| compound | symmetry | measured | functional | result |
|---|---|---|---|---|
| orthorhombic Ti3Ni2 intermetallic | Pmmm, No. 47 | - | DFT-r2SCAN | calculated density 6.15 g/cm³; energy relative to competing phases 52 meV per atom; cohesive energy of the solid 4.95 eV atom⁻¹; DOS(EF) 0.97 per eV per atom |
| Chevrel Mo3Se4 | - | volume 21.06 Å³/atom (diffraction) | r2SCAN+rVV10 | V/N 21.4 Å³/atom |